Task: estimate the DFT (LDA) result for K2TeBr6 [Fm-3m] (at 2 GPa).
Answer: average volume per atom 28.7 Å³ per atom
Experimentally, K2TeBr6 (P21/c) at ambient pressure has a volume of 33.61 Å³/atom (diffraction).

Task: estimate the GFN1-xTB (tight binding) result for Ti2CN [Cmmm].
Answer: average volume per atom 9.5 Å³ per atom